C9H5N (space group P-1), at 1 GPa by r²SCAN+D3(BJ) → average volume per atom 10.0 Å^3/atom; vs experiment: C9H5N (P-1) at ambient pressure: volume = 11.57 Å³/atom (173 K, diffraction)
beta-ZrSi, +2.25% uniaxial deformation along [100] by r2SCAN → average volume per atom 17.8 Å^3/atom; vs experiment: unstrained ZrSi (Cmcm): volume = 17.49 Å³/atom (diffraction)
bismuth gallium aluminum nitride (BiGa2AlN4) (space group Fmm2, #42) by PBEsol (remark: doubtful: it relaxed to a cell whose proportions differ from the given one's by over 8%) → average volume per atom 13.0 Å^3/atom
Cu-Ni-Ag-In compound Cu3Ni2AgIn2 (space group R3m, #160) by BEEF-vdW → average volume per atom 15.1 Å^3/atom
La-Fe-Co-Sn compound La6FeCoSn2 (space group I4mm, #107), -2% uniaxial deformation along [100] by PBEsol → average volume per atom 27.7 Å^3/atom
tungsten aluminum oxide (WAlO4) (space group Cmmm, #65) by HSE06 → average volume per atom 9.8 Å^3/atom; vs experiment: WAlO4 (C2/m): volume = 9.78 Å³/atom (diffraction)
barium molybdenum oxide (BaMoO4) (space group I41/a, #88), 16 GPa by HSE06 → average volume per atom 14.1 Å^3/atom
In4Al3P6Sb (space group R3m, #160) by r²SCAN+rVV10 → average volume per atom 24.5 Å^3/atom
Pb4HgSeTe4 (space group I4/mmm, #139) by r2SCAN → average volume per atom 33.3 Å^3/atom
CaGe2Te3 (space group Immm, #71) by PBEsol → average volume per atom 27.8 Å^3/atom
gold copper bromide (AuCuBr6) (space group R-3, #148), (0001) biaxial strain, ε = -2% by PET-OMat-S (machine-learned potential) → average volume per atom 28.0 Å^3/atom
MgCdCoAs2O8 (space group P1, #1), (001) biaxial strain, ε = +0.8% by PBEsol → average volume per atom 12.8 Å^3/atom
rubidium silver hafnium telluride (Rb2Ag2HfTe4) (space group C2/m, #12) by PET-OMat-S (machine-learned potential) → average volume per atom 32.7 Å^3/atom
RaBi2O6 (space group P-31m) by PBEsol → average volume per atom 18.0 Å^3/atom
Pt3AgSi6 (space group R-3m) by PBEsol → average volume per atom 16.4 Å^3/atom
calcium manganese sulfide (Ca2MnS3) (space group P-3m1, #164) by r2SCAN (remark: not the ground state) → average volume per atom 21.2 Å^3/atom
scandium indium sulfide (Sc3InS6) (space group Cmc21, #36) by r2SCAN → average volume per atom 20.7 Å^3/atom
Ba3FeSn2O9 (space group P-3m1), -0.8% uniaxial strain along [11-20] by r2SCAN → average volume per atom 13.5 Å^3/atom
Mn-Pt-Pd-Ni compound Mn5PtPdNi3 (space group Amm2, #38) by r2SCAN → average volume per atom 13.6 Å^3/atom
hafnium titanium iron antimonide (HfTiFe3Sb2) (space group R3m, #160) by revTPSS → average volume per atom 15.2 Å^3/atom
CaIrSiSn (space group Cmc21), at 2 GPa by PET-OMat-S (machine-learned potential) → average volume per atom 20.1 Å^3/atom
titanium tungsten oxide (TiWO5) (space group Amm2, #38), (010) biaxial strain, ε = -3% by r2SCAN → average volume per atom 12.4 Å^3/atom
Ba-Hg-Zn compound BaHgZn2 (space group R3m, #160) by HSE06 → average volume per atom 27.5 Å^3/atom
NbCu2Co (space group P4/mmm) by PBEsol → average volume per atom 12.6 Å^3/atom
TiGeSe (space group P4/nmm, #129) by LDA → average volume per atom 16.1 Å^3/atom
Sc-Zr-Pt compound Sc3ZrPt2 (space group P4/mmm, #123) by PBEsol → average volume per atom 18.9 Å^3/atom
Np (space group Im-3m) by BEEF-vdW → average volume per atom 17.9 Å^3/atom; vs experiment: Np (Pnma): volume = 19.22 Å³/atom (diffraction)
scandium hafnium nitride (Sc3HfN4) (space group Cmmm, #65) by r2SCAN → average volume per atom 11.4 Å^3/atom
Pt-Ag-Cu compound Pt3AgCu4 (space group Pmm2, #25) by SevenNet-l3i5 (machine-learned potential) → average volume per atom 14.1 Å^3/atom
Hf3SSe3Te2 (space group Cm), -1.5% uniaxial strain along [010] by r²SCAN+rVV10 → average volume per atom 26.6 Å^3/atom
Cu-Ir-Cd compound Cu3IrCd8 (space group Pm-3m, #221) by optB88-vdW → average volume per atom 20.3 Å^3/atom
In2PAs (space group Pm, #6), (100) biaxial strain, ε = +0.5% by GFN1-xTB (tight binding) → average volume per atom 27.4 Å^3/atom